Cu3Au-type Ni3Pt was studied in MACE-MPA-0 (machine-learned potential), where its volume equals 12.2 Å³/atom.
Within MACE-MPA-0 (machine-learned potential), Au3Bi2PS6 (P-3m1) is found to have a formation energy of 0.08 eV/atom.
Within GGA-PBE, Fe5Co4Pt2Ni3 (P4mm, no. 99) (-1.5% uniaxial strain along [001]) is found to have a net magnetic moment of 1.68 μB/atom.
AgPb3 (I4/mmm, no. 139) (+0.75% biaxial strain in the (100) plane) was studied in GGA-PBE, where its density of states within about 0.2 eV of the Fermi level equals 0.430 states/eV per atom, its mean Fermi velocity equals 9.612 10⁵ m/s, its energy relative to the unstrained cell equals 0.333 meV/atom and its mean in-plane stress, positive in tension equals 0.159 GPa.
Within WC, VMnFe4 (P-6m2, no. 187) (+3% biaxial strain in the (0001) plane, other dimensions held) (remark: doubtful) is found to have a net magnetic moment of 1.40 μB/atom.
zinc-blende copper monochloride (-1.5% biaxial strain in the (110) plane) was studied in GFN1-xTB (tight binding), where its volume equals 20.6 Å³/atom. Measurements on unstrained CuCl (F-43m) find a volume of 19.90 Å³/atom (diffraction).
GeSi2O6 (C222) (+1.6% biaxial strain in the (001) plane, other dimensions held) was studied in GGA-PBE, where its mean in-plane stress, positive in tension equals 3.364 GPa.
A 2D sheet of HfZrSeS3O2 (-1% biaxial strain in its plane) was studied in GGA-PBEsol, where its calculated band gap equals 0.63 eV.
Within r²SCAN+rVV10, W3VS7Se (P3m1, no. 156) (+2% biaxial strain in the (0001) plane) is found to have a net magnetic moment of 0.08 μB/atom.
PtNiGeSi (Pm) (-0.75% uniaxial strain along [010]) was studied in GGA-PBE, where its density of states within about 0.2 eV of the Fermi level equals 0.324 states/eV per atom, its energy relative to the unstrained cell equals 0.224 meV/atom and its uniaxial stress, positive in tension equals -0.435 GPa.
InSc5N6 (P-6m2, no. 187) was studied in DFT-LDA (remark: doubtful: it includes the strain energy of another functional's geometry), where its formation energy equals -1.78 eV/atom.
CoAl3 (P4/mmm, no. 123) was studied in GGA-PBEsol, where its density of states within about 0.2 eV of the Fermi level equals 0.456 states/eV per atom and its mean Fermi velocity equals 5.710 10⁵ m/s.